First-principles data

Compound & Symmetry & experiment & Functional & Result \\
\hline
Na$_6$Ru$_3$O$_{10}$ & #5 & - & DFT (r2SCAN) & calculated lowest direct bandgap 0.64 eV \\
Rb$_2$AgNbS$_4$ & #70 & - & hybrid DFT (HSE06) & calculated lowest direct bandgap 3.15 eV \\
KIn(CN2)2 & R-3m & - & hybrid DFT (HSE06) & calculated lowest direct bandgap 3.72 eV \\
PbS$_2$ & #140 & - & hybrid DFT (HSE06) & calculated lowest direct bandgap 1.37 eV \\
RuTe2 & Pa-3 & - & hybrid DFT (HSE06) & calculated lowest direct bandgap 1.02 eV \\
H$_5$P$_3$O$_{10}$ & #1 & - & r2SCAN+rVV10 & calculated lowest direct bandgap 6.48 eV \\
CsNaTe & #129 & - & hybrid DFT (HSE06) & calculated lowest direct bandgap 2.99 eV \\
Ra$_2$MgMoO$_6$ & #166 & - & r2SCAN+rVV10 & calculated lowest direct bandgap 2.71 eV \\
K4CaSb2 & P-4m2 & - & DFT (PBE) & calculated lowest direct bandgap 0.63 eV \\
RaGa$_2$Te$_4$ & #82 & - & hybrid DFT (HSE06) & calculated lowest direct bandgap 2.38 eV \\
Ba4CeMn3O12 & R-3m & - & DFT (r2SCAN) & calculated lowest direct bandgap 2.29 eV \\
Sr2SiS4 & P21 & Sr2SiS4 (P21/m): optical gap 4.35 eV (roughly, the onset of absorption, at an unstated temperature, by diffuse reflectance, on a powder) & hybrid DFT (HSE06) & calculated lowest direct bandgap 4.30 eV \\
TlY$_2$O$_3$Cl$_3$ & #164 & - & r2SCAN+rVV10 & calculated lowest direct bandgap 1.59 eV \\
TlTaS$_3$ & #186 & TlTaS3 (Pnma): optical gap 0.78 eV (at an unstated temperature) & hybrid DFT (HSE06) & calculated lowest direct bandgap 0.65 eV; volumetric mass density 6.18 g/cc; E$_{hull}$ (compound itself excluded from the hull) 65 meV/atom \\
CsNaTl$_2$W$_2$O$_8$ & #164 & - & hybrid DFT (HSE06) & calculated lowest direct bandgap 5.40 eV; volumetric mass density 6.44 g/cc; E$_{hull}$ (compound itself excluded from the hull) -7 meV/atom \\
RbK2AlF6 & Fm-3m & - & hybrid DFT (HSE06) & calculated lowest direct bandgap 8.26 eV \\